Q: What does GGA-PBE give for Pb5S2Se3 in R-3m (+1% uniaxial strain along [11-20])?
A: The volume is 28.9 Å3/atom.

Q: What does GGA-PBEsol give for CoAgAl2 in P4/mmm (-1% uniaxial strain along [001])?
A: The volume is 13.6 Å3/atom.

Task: estimate the DFT-LDA result for cubic perovskite O3SrTi ((001) plane strained biaxially by +1.6%).
Answer: volume 11.8 Å3/atom
Experimentally, unstrained O3SrTi (Pm-3m) has a volume of 11.91 Å³/atom (diffraction).

Q: What does GGA-PBE give for C2SiTi in P6_3mc ((11-20) plane strained biaxially by +0.8%)?
A: The volume is 12.0 Å3/atom.

Task: estimate the GGA-PBEsol result for H2NbO6Ta in R-3.
Answer: volume 8.9 Å3/atom

Q: What does GGA-PBEsol give for NiZnZr6 in Pm-3 (ε_[111] = +0.8%, uniaxial)?
A: The volume is 19.4 Å3/atom.

Task: estimate the PET-OMat-S (machine-learned potential) result for Co3MgO4 in P2/m (remark: doubtful).
Answer: volume 9.8 Å3/atom

Task: estimate the GGA-PBEsol result for BCoFe in Ima2 ((001) plane strained biaxially by +0.75%).
Answer: volume 8.6 Å3/atom